Computed values

Within r²SCAN+rVV10, PrSbO4 (P2_1/c, no. 14) is found to have a volume of 13 Å³ per atom. MnP-type FeP (Pnma) was studied in DFT (r2SCAN), where its volume equals 11 Å³ per atom. In the lab, it shows a volume of 11.80 Å³/atom (diffraction). MoGe (P2_13, no. 198) was studied in r²SCAN+rVV10, where its volume equals 15 Å³ per atom. Fe4Ni5 (I4/mmm, no. 139) was studied in DFT (r2SCAN), where its volume equals 11 Å³ per atom. Mg14CdZnO16 (P4/mmm, no. 123) was studied in DFT (r2SCAN), where its volume equals 10 Å³ per atom. Sb3AsTe6 (P2_1/m, no. 11) was studied in r²SCANh, where its volume equals 35 Å³ per atom. Within DFT (r2SCAN), NaGeSb (P63mc) is found to have a volume of 28 Å³ per atom. Li4Ni2Fe5O12 (P2_1, no. 4) was studied in r²SCAN+U, where its volume equals 9 Å³ per atom. Within B3LYP, Cu8Al7O13(BO3) (R3m, no. 160) (ISPIN = 1) is found to have a volume of 10 Å³ per atom. Cu2ZnSiTe2S2 (C2, no. 5) was studied in DFT (r2SCAN), where its volume equals 22 Å³ per atom. cesium hydrosulfide (CsSH) (P2_1/m, no. 11) was studied in r²SCAN+rVV10, where its volume equals 30 Å³ per atom. Within r²SCAN+rVV10, ZrNiAl (P-62m) is found to have a volume of 16 Å³ per atom. BaCa15Bi32O64 (C2/m, no. 12) (ISPIN = 1) was studied in r²SCAN+rVV10, where its volume equals 17 Å³ per atom. SrCu9Si2 (I4_1/amd, no. 141) was studied in DFT (r2SCAN), where its volume equals 14 Å³ per atom. Within DFT (r2SCAN), barium zinc orthosilicate (BaZnSiO4) (P6_3, no. 173) is found to have a volume of 15 Å³ per atom. Mg7Pt2Au2 (Imm2) was studied in DFT (r2SCAN), where its volume equals 18 Å³ per atom. Sr3BiN (Pm-3m, no. 221) was studied in r²SCAN+rVV10, where its volume equals 28 Å³ per atom. Within hybrid DFT (HSE06), AuIn3O6 (C2/m, no. 12) is found to have a volume of 14 Å³ per atom. Sc2CoZn (P4/mmm, no. 123) was studied in DFT (r2SCAN), where its volume equals 17 Å³ per atom. Within r²SCAN+rVV10, CsAsSe3 (P21) is found to have a volume of 33 Å³ per atom. Ag2ZnIn2S5 (Cm) was studied in DFT (r2SCAN), where its volume equals 24 Å³ per atom. Within DFT (r2SCAN), TbRhSn (P-62m, no. 189) is found to have a volume of 21 Å³ per atom. Within r²SCANh, Zn16Hf7MoO32 (C2/m) is found to have a volume of 13 Å³ per atom. Ba3Zn2P4 (C2/m) was studied in hybrid DFT (HSE06), where its volume equals 26 Å³ per atom.